First-principles data

Measurements on bulk Mo0.5W0.5S2 (alloy, P63/mmc) find a smallest direct gap of 1.86 eV (300 K, A exciton transition energy, exciton binding not added). We ran DFT (PBE) on a nanosheet of tungsten molybdenum sulfide (WMoS₄) [C2/m] (2 layers) and found that its theoretical smallest direct gap is 1.647 eV. When ZrO2 (P21/c) is measured, the smallest direct gap is 5.3 eV (monoclinic, electron energy loss spectroscopy). When monoclinic ZrO2 [P21/c] is calculated with revPBE, the theoretical smallest direct gap is 3.643 eV. When GeSc2Te4 [I-4m2] is calculated with SCAN, the theoretical smallest direct gap is 0.472 eV. As measured, MgN2Si (Pna21) has a smallest direct gap of 6.35 eV (film, optical transmittance). When MgN₂Si [R3̄m] is calculated with HSEsol, the theoretical smallest direct gap is 6.607 eV. We ran DFT (PBEsol) on a (100) slab of BaS₃Se [P2₁/m] (16.3 Å film) and found that its theoretical smallest direct gap is 1.065 eV. When a (010) slab of Cd₃Se₂Te₂Zn [Cm] (6.6 Å film) is calculated with DFT (PBE), the theoretical smallest direct gap is 1.488 eV. We ran HSE06@PBE on a (010) slab of Al₆As₄PSb [Cm] (18.4 Å film) and found that its theoretical smallest direct gap is 1.884 eV. Experiment gives Al0.2Ga0.8As (alloy, F-43m) a band gap of 1.7 eV (film, host layers of quantum well solar cell). When Ga4AlAs5 [Cm] is calculated with r2SCAN meta-GGA, the theoretical smallest direct gap is 1.110 eV. When a nanosheet of AsGaP₂ [Cm] (1 layer) is calculated with PBE+D3(BJ), the theoretical smallest direct gap is 0.306 eV. When gallium aluminum antimonide (GaAl₂Sb₃) [P3m1] is calculated with DFT (PBE), the theoretical smallest direct gap is 0.372 eV. When magnesium zinc oxide (Mg₃ZnO₄) [C2/m] is calculated with HSE06@PBE, the theoretical smallest direct gap is 5.545 eV. We ran DFT-LDA on a sheet of 3R-MoS2 [R3m] (3 layers) and found that its theoretical smallest direct gap is 1.667 eV.